Calculated properties

[DFT-PBE] lead zirconium titanium oxide (Pb₂ZrTiO₆) [No. 99]: computed bandgap energy = 1.58 eV
[DFT-r2SCAN] titanium lead niobium oxide (TiPb₂NbO₆) [No. 25]: computed bandgap energy = 0.00 eV
[DFT-PBE] tin hafnium germanide (SnHf₃Ge₄) [No. 156]: computed bandgap energy = 0.00 eV
[DFT-PBEsol] TiMoRu₃Co₃ intermetallic [No. 99]: computed bandgap energy = 0.00 eV
[HSE06@PBE] Zn₆S₂Se₃Te [No. 156]: computed bandgap energy = 1.17 eV
[LAK] Co₃Pd₃Ni₂ intermetallic [No. 25]: computed bandgap energy = 0.00 eV
[DFT-PBE] niobium aluminum boride (NbAlB₄) [No. 47], biaxially strained by +2.4% in the (100) plane, cell otherwise fixed: computed bandgap energy = 0.00 eV
[HSE06+D3(BJ)] hexagonal Gd2O3 [P-3m1]: computed bandgap energy = 5.49 eV; vs experimental value: Gd2O3 (Ia-3): band gap = 5.3 eV (approximate)
[SCAN] cobalt germanide (Co₃Ge₂) [No. 187], ε_[0001] = +1.5%, uniaxial: computed bandgap energy = 0.00 eV
[GW (G0W0@PBE)] HfSn3O8 [Cmmm]: computed bandgap energy = 2.98 eV
[DFT (LDA)] RbBr₂F [No. 123]: computed bandgap energy = 1.34 eV
[DFT (LDA)] MnFeNi6 [P4/mmm], +1.6% biaxial strain in the (001) plane: computed bandgap energy = 0.00 eV
[DFT-HSE06] GeSi₂ [No. 156]: computed bandgap energy = 0.88 eV
[PBE+D3(BJ)] WMoSe4 [Pmmn], -4.5% uniaxial strain along [001]: computed bandgap energy = 0.84 eV; vs experimental value: Mo0.5W0.5Se2 (monolayer, P63/mmc): optical gap = 1.57 eV (monolayer, 300 K, photoluminescence)
[DFT (LDA)] mercury zinc selenide (HgZnSe₂) [No. 115]: computed bandgap energy = 0.00 eV
[DFT-PBEsol] magnesium zinc oxide (MgZn₆O₇) [No. 160], +1% isotropic strain within the (0001) plane: computed bandgap energy = 0.77 eV
[PBE0@PBE] zinc-blende GaAs [F-43m]: computed bandgap energy = 1.52 eV; vs experimental value: band gap = 1.42 eV (sphalerite, 298 K)
[PBE0@PBE] aluminum oxide (Al₂O₃) [No. 148], biaxially strained by +1.6% in the (0001) plane, cell otherwise fixed: computed bandgap energy = 7.86 eV; vs experimental value: unstrained Al2O3 (phase not stated): band gap = 9.1 eV (single crystal, from linear temperature dependence to 0 K, VUV reflectance)
[RPBE] CaIrO3-type Ga₂O₃: computed bandgap energy = 1.52 eV; vs experimental value: Ga2O3 (β, C2/m): band gap = 4.7 eV (approximate)
[SCAN] indium gallium aluminum nitride (In₂GaAlN₄) [No. 156], at 3 gigapascals: computed bandgap energy = 0.90 eV
[GW (G0W0@PBE)] SnGeTe₂ [No. 8], -1.5% isotropic strain within the (100) plane: computed bandgap energy = 0.20 eV
[GW (G0W0@PBE)] sodium sulfide (Na₂S) [No. 194]: computed bandgap energy = 3.08 eV
[RPBE] RhNiAl₂ intermetallic [No. 123], -2.4% isotropic strain within the (001) plane: computed bandgap energy = 0.00 eV
[DFT-PBE] zirconium titanium nitride (ZrTi₃N₄) [No. 123]: computed bandgap energy = 0.00 eV